Calculated properties

GaAl2N3 [Imm2], at 9 GPa
functional: HSE06
computed band gap Eg: 4.57 eV
expt.: GaAl2N3 (alloy, P63mc): band gap 4.87 eV (film, optical transmittance and reflectance)